DFT results

Calculations on lithium barium scandium oxide (LiBa2ScO4) (P4/mmm) with hybrid DFT (HSE06) yield a theoretical least direct gap of 3.25 eV and a theoretical band gap with spin-orbit coupling of 3.12 eV. With hybrid DFT (HSE06), we obtain for InSiSe3 (R-3) a theoretical least direct gap of 2.11 eV. With hybrid DFT (HSE06), we obtain for rubidium tungsten oxide (Rb2WO4) (C2/m) a theoretical least direct gap of 6.31 eV. With hybrid DFT (HSE06), we obtain for Al2SbP (I-42d) a theoretical least direct gap of 1.80 eV and a theoretical band gap with spin-orbit coupling of 1.70 eV. Calculations on Ra3In2(PO4)4 (P21/c) with hybrid DFT (HSE06) yield a theoretical least direct gap of 5.65 eV, a theoretical band gap with spin-orbit coupling of 5.66 eV, a density of 5.77 g/cm³ and an energy above competing phases of -21 meV/atom. Calculations on CdSbP (C2) with hybrid DFT (HSE06) yield a theoretical least direct gap of 1.36 eV and a theoretical band gap with spin-orbit coupling of 0.74 eV. Calculations on Cd3Zn2TeS4 (Imm2) with hybrid DFT (HSE06) yield a theoretical least direct gap of 1.31 eV and a theoretical band gap with spin-orbit coupling of 1.29 eV. With hybrid DFT (HSE06), we obtain for potassium mercury chloride (K6HgCl8) (Fm-3m) a theoretical least direct gap of 4.17 eV. Calculations on CsSbSe2 (P21/c) with hybrid DFT (HSE06) yield a theoretical least direct gap of 2.19 eV. Calculations on calcium hafnium oxide (Ca6HfO8) (Fm-3m) with r2SCAN0 yield a theoretical least direct gap of 6.98 eV, a density of 4.24 g/cm³ and an energy above competing phases of 13 meV/atom. With hybrid DFT (HSE06), we obtain for potassium palladium arsenide (K2PdAs2) (Cmcm) a theoretical least direct gap of 1.59 eV. Experimentally, CsCuHfSe3 (Cmcm) has a band gap of 1.2 eV (powder, diffuse reflectance). With r2SCAN+rVV10, we obtain for cesium copper hafnium selenide (CsCuHfSe3) (Cmcm) a theoretical least direct gap of 0.61 eV. With hybrid DFT (HSE06), we obtain for lead titanium oxide (Pb3TiO5) (Pmmn) a theoretical least direct gap of 3.72 eV and a theoretical band gap with spin-orbit coupling of 3.20 eV. Experiment gives Sr2CdTeO6 (P21/c) a band gap of 3.8 eV (powder, diffuse reflectance). With hybrid DFT (HSE06), we obtain for Sr2CdTeO6 (P21/c) a theoretical least direct gap of 3.65 eV. With hybrid DFT (HSE06), we obtain for copper gallium selenide (Cu5Ga9Se16) (P-4m2) a theoretical least direct gap of 1.15 eV and a theoretical band gap with spin-orbit coupling of 1.07 eV. Calculations on brownmillerite Sr2ScGaO5 with DFT (r2SCAN) yield a theoretical least direct gap of 3.44 eV. With hybrid DFT (HSE06), we obtain for cadmium rhodium oxide (CdRh2O4) (Fd-3m) a theoretical least direct gap of 2.77 eV. Experiment gives InN (hexagonal, P63mc) a density of 6.89 g/cm³. Experiment gives InN (wurtzite, P63mc) a band gap of 0.7 eV (298 K, approximate). Calculations on rock salt InN (Fm-3m) with r2SCANh yield a theoretical least direct gap of 1.97 eV, a density of 8.58 g/cm³ and an energy above competing phases of 173 meV/atom. As measured, GeAsSe (Pnna) has a density of 5.03 g/cm³ (X-ray density, X-ray diffraction). Calculations on GeAsSe (Pnna) with HSE06+D3 yield a theoretical least direct gap of 2.06 eV, a theoretical band gap with spin-orbit coupling of 1.95 eV, a density of 5.22 g/cm³ and an energy above competing phases of -6 meV/atom. Calculations on potassium indium phosphide (K3InP2) (Ibam) with hybrid DFT (HSE06) yield a theoretical least direct gap of 1.56 eV and a theoretical band gap with spin-orbit coupling of 1.54 eV. Calculations on barium silver phosphide (BaAgP) (P63/mmc) with DFT (r2SCAN) yield a theoretical least direct gap of 0.78 eV. With hybrid DFT (HSE06), we obtain for Mo2SeS3 (P3m1) a theoretical least direct gap of 1.61 eV. In experiments on BaMgF4 (Cmc21), the optical gap is 9.5 eV (absorption onset from transmission and excitation spectra). With hybrid DFT (HSE06), we obtain for barium magnesium fluoride (BaMgF4) (Cmcm) a theoretical least direct gap of 9.54 eV. With hybrid DFT (HSE06), we obtain for LaGeS3 (P21/c) a theoretical least direct gap of 3.10 eV. Calculations on Mg3HgTe4 (I-42m) with r2SCAN+rVV10 yield a theoretical least direct gap of 1.92 eV. Calculations on Ag2HgGeS4 (Pc) with hybrid DFT (HSE06) yield a theoretical least direct gap of 1.56 eV. With DFT (r2SCAN), we obtain for cobalt aluminum oxide (Co2AlO4) (Imma) a theoretical least direct gap of 1.18 eV. When La2W3O12 (C2/c) is measured, the density is 6570 kg/m³. Calculations on La2W3O12 (C2/c) with hybrid DFT (HSE06) yield a theoretical least direct gap of 5.47 eV, a density of 6.50 g/cm³ and an energy above competing phases of -19 meV/atom. With hybrid DFT (HSE06), we obtain for Na3Zn2SbO6 (C2/m) a theoretical least direct gap of 4.12 eV and a theoretical band gap with spin-orbit coupling of 3.99 eV. With hybrid DFT (HSE06), we obtain for pyrochlore Cd2Sb2O7 a theoretical least direct gap of 2.38 eV. Calculations on C5H9O2N (P21/c) with hybrid DFT (HSE06) yield a theoretical least direct gap of 6.64 eV. With hybrid DFT (HSE06), we obtain for InGaAl2O6 (C2/m) a theoretical least direct gap of 4.39 eV.